Computed values

tetragonal Y₂ZnAl (#123), neutral yttrium on the aluminum site (YAl), 32-atom cell | r2SCAN+SOC | density of states within about 0.4 eV of the Fermi level: 0.755 states/eV per atom
hexagonal MoVS₃Te (#187), tungsten atom occupying a molybdenum lattice site (W_Mo) (next to 6 S), 1 in 6 | PBEsol+DMFT | largest lasting moment of a d shell in the paramagnet: 0.535 μB | largest instantaneous moment of a d shell: 1.837 μB
hexagonal Ti₆CuGa₂ (#189), (10-10) face, 18.8 Å film | r²SCAN | work function: 4.14 eV
hexagonal NbMoN₂ (#194) | MS-B86bl (remark: doubtful: it includes the strain energy of another functional's geometry) | formation energy: -0.63 eV per atom
Pt3SSe2Te3 (Cm), sheet, 2 layers | rVV10 | cleavage energy: 0.73 J/m²
trigonal KMgSbCl₆ (#149), (11-20) face, 13.4 Å film | GGA-PBEsol | ionization potential: 6.80 eV
EuHBr (P4/nmm), (100) surface, 10.1 Å film | GGA-PBEsol | electron affinity: 2.06 eV
Na2ZnO2 (P21/c), neutral O interstitial, 40-atom cell, from the pure elements | r²SCAN | formation energy: 0.47 eV
cubic Ca₃InO (#221), cadmium atom occupying a calcium lattice site (CdCa), 1 in 21 | GGA-PBEsol | substitution energy: 1.06 eV
hexagonal Fe₅Ge₃ (#193), indium atom occupying a germanium lattice site (InGe), 1 in 12 | HSE (remark: doubtful: the cells may be in different spin or electronic states, so their differences needn't come from the stated change) | substitution energy: -2.17 eV
monoclinic IrN₂ (#14), (001) face, 4.6 Å film | LDA (remark: doubtful: it includes the strain energy of another functional's geometry) | surface energy: 1.46 J/m²
lisiguangite (CuPtBiS₃), (001) face, 6.2 Å film | HSE | surface energy: 0.25 J/m²
Rb2Ag2GeS4 (C2/c), Ca substituting for Ag (site 1 of 2), 1 in 8 | HSE (remark: doubtful: it includes the strain energy of another functional's geometry) | substitution energy: -1.49 eV
tetragonal NbNiSi₂ (#129) | GGA-PBEsol | lattice constant a: 3.548 Å | lattice constant c: 8.598 Å
scheelite-type ZrSiO₄ | rVV10 | calculated widest gap near the Fermi level: 4.221 eV | calculated gap between filled and empty levels: 4.221 eV [measured: ZrSiO4 (amorphous): band gap = 6.0 eV]
MgTiCu4In2 (P4/mmm) | GGA-PBEsol | density of states within about 0.4 eV of the Fermi level: 0.356 states/eV per atom
tetragonal LaVO₄, copper atom occupying a vanadium lattice site (Cu_V), 1 in 6 | HSEsol | calculated widest gap near the Fermi level: 2.191 eV | calculated gap between filled and empty levels: 0.000 eV | net spin moment of the cell: 2 μB | largest spin moment on one atom: 0.879 μB [measured: undoped LaVO4 (monoclinic monazite, P21/c): band gap = 3.4 eV (powder, 300 K, diffuse reflectance)]
rhombohedral YAlO₃ (#167) | B1WC | calculated widest gap near the Fermi level: 6.552 eV | calculated gap between filled and empty levels: 6.552 eV
Ti3ZnCN (P-3m1), neutral B interstitial, 48-atom cell, from the pure elements | HSE (remark: doubtful: it includes the strain energy of another functional's geometry) | formation energy: -0.08 eV
trigonal Ba₂Sr₂Ir₂O₉ (#164) | MACE-MPA-0 (machine-learned potential) | shear modulus (Hill average): 40.64 GPa | Young's modulus (Hill average): 103.3 GPa | elastic constant C11: 129.7 GPa | elastic constant C12: 50.97 GPa | elastic constant C13: 50.85 GPa | elastic constant C33: 115.0 GPa
tetragonal FeAlGe (#107), neutral aluminum on the germanium site (AlGe), 27-atom cell | GGA-PBEsol | density of states within about 0.4 eV of the Fermi level: 0.287 states/eV per atom | spin polarisation near the Fermi level: 26.12 % | net spin moment of the cell: 7.984 μB | largest spin moment on one atom: 1.047 μB
rhombohedral Yb₃Pd₄ (#148), neutral helium at an interstitial site (Heᵢ), 28-atom cell, Pd-rich | r²SCAN (remark: doubtful: it includes the strain energy of another functional's geometry) | formation energy: 1.71 eV
L12 Pt₃Ag | HSEsol | density of states within about 0.2 eV of the Fermi level: 0.661 states/eV per atom
cubic KTaO₃ (#221), selenium atom occupying an oxygen lattice site (SeO), 1 in 24 | r²SCAN | substitution energy: 5.91 eV